Calculated properties

* Ti2SSe2Te in P3m1, no. 156: rVV10 c33 43.66 GPa, c44 11.45 GPa, ν_VRH 0.260
* In4Se5S in Cm, no. 8, [010] axis strained uniaxially by -2.4%: r2SCAN+D3(BJ) ΔE vs. the undeformed cell 4.283 meV/atom, σ_uniaxial (tensile > 0) -2.293 GPa
* lithium hexahydridoplatinate(IV) in Fm-3m, no. 225: TPSSh calculated direct band gap 5.483 eV
* MgAg2Zn3 in P6/mmm, no. 191: PET-OMat-S (machine-learned potential) c44 29.18 GPa, ν_VRH 0.304, speed of sound (longitudinal, polycrystalline) 4.171 km/s, aggregate shear-wave velocity VS 2.215 km/s, Debye temperature derived from elastic moduli 282.9 K
* SnGeBi2Se5 in R3m, no. 160: rVV10 lowest optical phonon frequency at Γ (imaginary shown as negative) 22.33 cm^-1
* Ca2SSe in R-3m, no. 166, biaxially strained by -0.75% in the (0001) plane: DFT (PBEsol) lowest optical phonon frequency at Γ (imaginary shown as negative) 151.0 cm^-1, ε∞ (isotropic average) 5.576, orientation-averaged phonon thermal conductivity at 300 K 10.56 W/m-K, in-plane (⊥ c) lattice thermal conductivity at 300 K 10.66 W/m-K, κL along the c axis at 300 K 10.36 W/m-K, mean κ_lat of the monoisotopic crystal at T = 300 K 11.22 W/m-K
* Cs2AlCl5 in I4mm, no. 107: PET-OMAD-S (machine-learned potential) bulk modulus B 11 GPa
* Mg2SeTe in P3m1, no. 156: revPBE0 calculated band-gap energy 3.35 eV
* K3CrMo2O6 in C2/m: DFT-LDA (remark: not the ground state; doubtful: it includes the strain energy of another functional's geometry) ΔEf -1.91 eV per atom
* Na2HOCl in P21/m, no. 11: r2SCAN+D3(BJ)-ATM ΔEf -1.74 eV per atom
* In4Ga2NPSb4 in Pmm2, no. 25: hybrid DFT (HSE06) atomic volume 27.4 A^3/atom
* Sn7Se2Te5 in C2/m, no. 12, under +3% shear between [100] and [010]: DFT (PBEsol) (remark: without LO-TO splitting) highest optical phonon frequency at Γ 133 cm^-1
* Ag2SiS3 in P21/c, no. 14: DFT (r2SCAN) low-frequency dielectric constant 10.4
* Sr4ZnIn in P4/mmm, no. 123: DFT (r2SCAN) ΔEf -0.26 eV per atom
* BeCdSSe in Pmm2, no. 25: DFT-LDA bulk modulus B 75 GPa
* RuCuSn in P4/nmm, no. 129: PET-MAD-S 1.6 (machine-learned potential) c44 75.60 GPa, ν_VRH 0.336
* TiPd4 in I4/m, no. 87: hybrid DFT (HSE06) DOS within ~0.4 eV of EF 0.628 states/eV per atom
* calcium difluoride in Fm-3m, no. 225, [110] axis strained uniaxially by +1.5%: DFT (PBEsol) (remark: without LO-TO splitting) highest optical phonon frequency at Γ 320 cm^-1 [measured: unstrained CaF2 (fluorite, Fm-3m): highest zone-centre phonon = 323 cm⁻¹ (single crystal, 300 K, Raman spectroscopy)]
* manganese(II) telluride in Cmc21, no. 36: optB88-vdW+U net spin moment 0.00 μ_B/atom
* Mg4P6Sb12S in I-43m, no. 217: r2SCAN+D4 atomic volume 32.0 A^3/atom
* hexagonal gallium(III) phosphide: B3LYP calculated direct band gap 2.615 eV [measured: GaP (P63mc): band gap = 2.19 eV (nanostructure, film, 10 K, photoluminescence excitation)]
* LiMgH3 in R3c, +2.25% shear strain between [11-20] and [1-100]: HSE06+BSE refractive index at λ = 589 nm from the Bethe–Salpeter equation 2.219
* LiHfIrGe in F-43m, no. 216: PET-MAD-S 1.6+D3(BJ) (machine-learned potential) atomic volume 15.0 A^3/atom
* MnHfF6 in P-1, no. 2: DFT (PBEsol) aggregate shear-wave velocity VS 2.386 km/s, Debye temperature derived from elastic moduli 304.7 K